DFT results

Task: estimate the PBE0 result for Sb2SeTe2 (P-1) (remark: doubtful).
Answer: computed widest DOS gap near the Fermi level E_F 0.483 eV and computed highest occupied to lowest unoccupied eigenvalue gap 0.483 eV
Experimentally, Sb2SeTe2 (alloy, R-3m) has a band gap of 0.38 eV (4.2 K, infrared transmission).

Task: estimate the HISS+SOC result for the (110) surface of Ba4P2O (Cmce) (16.2 Å film).
Answer: IP 2.89 eV

Task: estimate the r²SCAN result for La2Fe2GeSi (P4mm).
Answer: unit-cell parameter a 4.133 Å and unit-cell edge length c 7.160 Å

Q: What does HSE06 give for a (110)-oriented surface of intermetallic V4W3Cr (P4/mmm) (4.3-Å-thick slab)?
A: The computed electronic band gap is 0.00 eV.

Q: What does r2SCAN+rVV10 give for a Va_Sn⁰ center in Cd2SnS2Se (P3m1) (relative to the pure elements, supercell of 24 atoms) (remark: doubtful)?
A: The formation enthalpy is 0.83 eV.

Task: estimate the HISS result for a (11-20) film of IrRhZn4Si2 (iridium rhodium zinc silicide) (≈8-Å-thick layer).
Answer: computed electronic band gap 0.00 eV

Task: estimate the HSE06 result for an Ag_Pd center in Sr2PdNiAs4 (strontium palladium nickel arsenide) (Pm) (on 1 of 4 sublattice sites) (remark: doubtful: the average over energy may be far from the value at the Fermi level itself, and can even change the other way).
Answer: density of states within about 0.4 eV of the Fermi energy 0.310 states/eV per atom

Task: estimate the mBEEF result for Bi substituting for Nb in Hf3NbN4 (R-3m) (1 in 4).
Answer: density of states within about 0.4 eV of the Fermi energy 0.313 states/eV per atom

Task: estimate the PBEsol result for a (100)-oriented surface of ScFeSi (scandium iron silicide) (I4/mmm) (7.7-Å-thick slab).
Answer: density of states within about 0.2 eV of the Fermi energy 0.844 states/eV per atom, spin polarization P close to the Fermi level -36.82 % and largest local magnetic moment (spin contribution) 1.324 μB

Q: What does MACE-MPA-0 (machine-learned potential) give for Sc2Zr2Fe2SiGe3 (Cm)?
A: The bulk elastic modulus is 121 GPa.

Q: What does PBEsol give for ErTlSe2 (erbium thallium selenide) (R-3m)?
A: The volume per atom is 27.3 Å3/atom.

Q: What does HSE06 give for AlSiO3 (P-31m)?
A: The volume per atom is 11.2 Å3/atom.